Calculated properties

Q: What does r²SCANh give for Lu2LiRbO4 (space group Amm2)?
A: The computed band-gap energy is 4.52 eV.

Q: What does r2SCAN meta-GGA give for silver chromium diselenide (space group R3m)?
A: The net magnetic moment μ is 0.00 μB per atom.
Experiment gives AgCrSe2 (R3m) a saturation moment per atom of 0.7 μB (hexagonal delafossite-type, polar R3m, single crystal, in a saturating field, pulsed-field magnetization).

Task: estimate the r2SCAN meta-GGA result for LaAcCl6 (space group P-6).
Answer: r2SCAN electronic dielectric constant 3.42

Q: What does r2SCAN meta-GGA give for CoCuCs3O5 (space group P-1)?
A: The net magnetic moment μ is 0.00 μB per atom.

Q: What does r²SCAN+U give for Ni3O4 (space group I4/mmm)?
A: The mean atomic volume is 9.5 Å3/atom.

Q: What does DD-r²SCANH with spin-orbit coupling give for ZnCd3Se4 (space group I-42m)?
A: The computed band-gap energy is 1.92 eV.

Q: What does r²SCAN+rVV10 give for Ba(OH)2·H2O (space group Pmc21)?
A: The ΔE_f is -1.66 eV atom⁻¹.
Experimentally, Ba(OH)2(H2O) (phase not stated) has a formation enthalpy of -298.4 kcal/mol (298 K).

Q: What does the learned potential PET-MAD, at its own relaxed structure and not DFT's give for PdLi2P (space group P4/nmm)?
A: The MLIP-relaxed volume is 12.94 Å3/atom, the MLIP formation energy (MLIP-relaxed structures) is -0.608 eV atom⁻¹ and the ML-potential decomposition energy (negative if stable, all structures relaxed with the same potential) is 130 meV/atom.

Task: estimate the r2SCAN meta-GGA result for Mn2Ca3Na5Se10 (space group C2/m).
Answer: ΔE_f -1.32 eV atom⁻¹

Q: What does r2SCAN meta-GGA give for Hf3Ta3Ga2B (space group P-62m) (no spin)?
A: The rigidity modulus is 108 GPa and the Young's modulus is 267 GPa.

Task: estimate the HSE06 hybrid DFT result for LiBa2AuSb2 (space group P-6m2).
Answer: computed band-gap energy 0.11 eV

Q: What does HSE06 hybrid DFT give for InScCu2S4 (space group I-42m)?
A: The computed direct band gap is 2.19 eV.